Computed values

Ag2 Ge1 S3 (Cmc21)
functional: r2SCAN+rVV10
cell volume per atom: 21.9 Å3/atom
experimental value: volume = 22.06 Å³/atom (diffraction)

Bi1 Cu1 O1 Se1 (P4/nmm)
functional: r2SCAN
cell volume per atom: 17.3 Å3/atom

Heusler Co2MnSi (Fm-3m)
functional: revTPSS
lattice parameter a: 5.562 angstrom
experimental value: a = 5.66 Å (L2_1)

beta-PbF2
functional: revPBE+D3
remark: without LO-TO splitting
maximum zone-center phonon frequency (no LO-TO splitting): 242 cm^-1
experimental value: highest zone-centre phonon = 257 cm⁻¹ (300 K, Raman scattering)

YbTe (Fm-3m)
functional: r2SCAN
elastic stiffness constant C33: 110 GPa
elastic stiffness constant C44: 22.1 GPa
elastic stiffness constant C66: 22.1 GPa

B2 PdAl
functional: r2SCAN
cell volume per atom: 14.3 Å3/atom

K2Te (Fm-3m), on the r2SCAN+rVV10 structure
functional: LC-ωPBE
calculated band gap: 7.46 eV

ZrB12 (Fm-3m)
functional: HSEsol
lattice parameter a: 7.344 angstrom
experimental value: a = 7.407 Å (cubic UB12 type, single crystal, X-ray diffraction)

AgIO3 (Pca21)
functional: HSE06+D3
formation energy: -0.22 eV per atom
experimental value: formation enthalpy = -42.02 kcal/mol (298 K)

NaBH4 (P42/nmc)
functional: PBE+D3
remark: in the model cell's axes, which needn't be the real crystal's
elastic stiffness constant C11: 46.7 GPa
elastic stiffness constant C12: 9.7 GPa
elastic stiffness constant C13: 11.7 GPa
elastic stiffness constant C33: 50.9 GPa
elastic stiffness constant C44: 9.9 GPa
elastic stiffness constant C66: 11.1 GPa

euclase (BeAlSiO4(OH))
functional: B3LYP
cell volume per atom: 8.8 Å3/atom
experimental value: volume = 8.67 Å³/atom (diffraction)

CsCdInTe3 (C2/c)
functional: r2SCAN
cell volume per atom: 41.5 Å3/atom
experimental value: volume = 39.58 Å³/atom (293 K, diffraction)

orthorhombic CaZrO3
functional: r2SCAN+rVV10
cell volume per atom: 12.8 Å3/atom
experimental value: volume = 12.87 Å³/atom (diffraction)

L12 Pd3Sn
functional: vdW-DF3-opt2
lattice parameter a: 4.005 angstrom
experimental value: a = 3.967 Å (diffraction)

Cu6 La4 Mn1 S10 (P-1), on the r2SCAN structure
functional: B3LYP
calculated band gap: 2.90 eV

brucite Mg(OH)2 (P-3m1)
functional: RPBE
remark: it relaxed far from the starting structure
elastic stiffness constant C33: 1.9 GPa
elastic stiffness constant C44: 3.4 GPa
elastic stiffness constant C66: 40.2 GPa
experimental value: C33 = 46.3 GPa (brucite, trigonal, single crystal, 300 K, Brillouin scattering), C44 = 21.7 GPa (brucite, trigonal, single crystal, 300 K, Brillouin scattering)